Simulation summary

As measured, unstrained GaP0.5As0.5 (alloy, F-43m) has a band gap of 2.0 eV (300 K). At the DFT-PBEsol level, ordered GaP0.5As0.5 [P3m1, trigonal] (+4.5% (0001) biaxial strain) shows a calculated bandgap energy of 0.28 eV. At the DFT-r2SCAN level, SiSn [I-4m2] (at 1.5 GPa) shows a density of states within about 0.2 eV of the Fermi energy of 0.370 states/eV per atom and a mean Fermi speed of 13.02 10⁵ m/s. At the DFT-PBE level, LiAgGa2Si2 [P-3m1, trigonal] (pressure: 6 GPa) shows an a-axis lattice constant of 4.093 angstrom, a lattice parameter c of 6.635 angstrom, a density ρ of 5.356 g cm⁻³, an average nearest-neighbour interatomic distance of 2.535 angstrom, a shortest center-to-vertex distance in the Ga coordination polyhedron of 2.440 angstrom and a longest center-to-vertex distance in the Ga coordination polyhedron of 2.662 angstrom. At the DFT-PBE level, ordered Mg0.375Cd0.625 [P3m1, trigonal] (uniaxial strain ε = +3% along [1-100]) shows a density of states within about 0.2 eV of the Fermi energy of 0.354 states/eV per atom. At the PET-OMat-S+D3(BJ) (machine-learned potential) level, GeTi3O8 [P312, trigonal] (uniaxial strain ε = -4.5% along [0001]) shows a lowest optical phonon frequency at Γ (imaginary shown as negative) of -71.50 cm⁻¹. According to rVV10, Cu5FBr4 [I4/mmm, tetragonal] (pressure: 6 GPa) has a density of states within about 0.2 eV of the Fermi energy of 0.088 states/eV per atom. At the DFT-HSE06 level, ordered Ge0.5Si2.5N4 [I-4, tetragonal] shows a calculated smallest valence-to-conduction band gap at the same k-point of 5.283 eV. At the DFT-PBE level, ordered K0.5Li0.5NbO3 [R3m, rhombohedral] shows a volume per atom of 17.1 Å^3/atom.